Within rVV10, rhombohedral Sb2Se2Te (R3m) is found to have an average volume per atom of 30.1 A^3/atom. Experiment gives Sb2Se2Te (R3m) a volume of 28.79 Å³/atom (diffraction).
Within PET-OMat-S (machine-learned potential), cubic ScNbFe4 (F-43m) is found to have a Voigt–Reuss–Hill shear modulus of 61.39 GPa, a Hill-averaged Young's modulus of 160.5 GPa, an elastic stiffness constant C11 of 204.1 GPa, an elastic stiffness constant C12 of 106.1 GPa, an elastic stiffness constant C44 of 71.37 GPa and a Hill-averaged Poisson ratio of 0.307.
monoclinic BiSbTe5 (Cm) (under uniaxial strain of -1% in the [010] direction) was studied in rVV10, where its computed lowest direct band-gap energy E_dir equals 0.388 eV.
triclinic TaMoW8 (P-1) was studied in GGA-PBEsol, where its elastic Debye temperature θD equals 376.4 K.